At the LDA+SOC level, NaInSe2 (sodium indium selenide) (space group #164) shows a calculated smallest direct gap of 0.822 eV.

According to r2SCAN-L, CsRb3S2 (space group P-4m2) has a calculated E_gap of 2.04 eV.

At the DFT-LDA level, Ca2Zn3O5 (space group R3m) shows a conduction-band effective mass of 0.24 m₀.

At the r2SCAN meta-GGA level, ordered Hg0.75Cd0.25S0.5Se0.5 (space group #35) shows a volume of 27.6 Å3/atom.

According to mBEEF, Ba3Si5 (space group P-62m) (on the lattice of Sr3Si5) has a DOS within ~0.2 eV of E_F of 0.314 states/eV per atom.

At the DFT (PBEsol) level, Sr6PbO8 (strontium lead oxide) (space group #225) shows a lowest optical phonon frequency at Γ (imaginary shown as negative) of 71.60 cm-1, an average electronic part of the relative permittivity of 3.884, a directionally averaged long-wavelength refractive index of 1.971 and a birefringence (n_e − n_o) of 0.000.

At the HSE06 hybrid DFT level, the V-Mo-Rh compound V3Mo2Rh (space group #123) shows a calculated E_gap of 0.00 eV.

At the HSE06 hybrid DFT level, SnGe7Si4 (space group #1) (+1.6% biaxial strain in the (001) plane) shows a calculated E_gap of 0.58 eV.

According to r2SCAN+SOC, Cr3WSb8 (chromium tungsten antimonide) (space group #89) has a DOS within ~0.4 eV of E_F of 0.511 states/eV per atom, a largest atomic spin magnetic moment of 3.800 μB and a maximum absolute site-resolved orbital moment m_orb of 0.042 μB.

According to DFT (PBEsol), TiV3C4 (titanium vanadium carbide) (space group #221) has a DOS within ~0.4 eV of E_F of 0.488 states/eV per atom, an isotropic shear modulus μ (Hill approximation) of 224.0 GPa, a Young's modulus (Voigt–Reuss–Hill average) of 542.0 GPa, a frequency of the highest optical mode at Γ in the computed cell of 707.9 cm-1, a ΔE_mix vs. Fm-3m TiC and Fm-3m VC of 9.497 meV per atom and a ν_H of 0.210.

According to HSE06 hybrid DFT, NaMg4As3 (sodium magnesium arsenide) (space group #166) (remark: doubtful: it includes the strain energy of another functional's geometry) has an enthalpy of formation of -0.73 eV per atom.

According to DFT (PBEsol), ordered HfCuSiAs0.5P0.5 (space group #99) has an elastic stiffness constant C33 of 206.2 GPa, an elastic stiffness constant C44 of 90.31 GPa, a ν_H of 0.249, a longitudinal sound velocity v_l (polycrystalline) of 5.474 km/s, an aggregate shear-wave velocity V_S of 3.164 km/s and a Θ_D (elastic) of 423.8 K.

At the GLLB-SC level, CoI3 (cobalt iodide) (space group #148) (at 4.5 GPa) shows a calculated smallest direct gap of 0.959 eV.

At the HSE06 hybrid DFT level, ordered GaP0.8Sb0.2 (space group #160) (on the lattice of In5P4Sb) shows a calculated E_gap of 0.00 eV.

According to DFT (PBEsol), SbScO3 (space group #160) has a frequency of the highest optical mode at Γ in the computed cell of 718.5 cm-1.

According to r2SCAN meta-GGA, ordered Hg0.25Zn0.75S0.75Te0.25 (space group #160) (-0.8% uniaxial strain along [1-100]) (remark: doubtful: the cells may differ in a second way, such as a distortion that only some of them made, so their differences needn't come from the stated change) has a lowest optical phonon frequency at Γ (imaginary shown as negative) of 13.69 cm-1.

According to AM05, SrRuCuSi2 (strontium ruthenium copper silicide) (space group #119) has a volume of 17.1 Å3/atom.

According to DFT (PBEsol), K2MoBr6 (potassium molybdenum bromide) (space group #148) has a net spin moment of 0.22 Bohr magnetons per atom.

At the mBEEF level, ordered In0.8Al0.2As0.8Sb0.2 (space group #160) shows an enthalpy of formation of -0.33 eV per atom.

At the r2SCAN meta-GGA level, the Y-Cu-Al compound Y3CuAl5 (space group #189) shows an enthalpy of formation of -0.55 eV per atom.

According to HSE06 hybrid DFT, Au3NbTe4 (gold niobium telluride) (space group #215) (-3% biaxial strain in the (110) plane) has a calculated smallest direct gap of 1.682 eV.

At the DFT (PBEsol) level, K2In2As2O (space group #12) shows an enthalpy of formation of -0.74 eV per atom.

At the HSE06 hybrid DFT level, TiPtNiZn (space group I-4m2) (-2.25% uniaxial strain along [100]) shows a lowest optical phonon frequency at Γ (imaginary shown as negative) of 141.5 cm-1.

Experimentally, NbAs (I41md) has a highest zone-centre phonon of 268 cm⁻¹ (at room temperature, by Raman spectroscopy, on a single crystal). According to DFT (PBEsol), NbAs (niobium arsenide) (space group #109) (-1.2% biaxial strain in the (100) plane) (remark: without LO-TO splitting) has a highest phonon wavenumber at q = 0 (without LO–TO splitting) of 278 cm-1.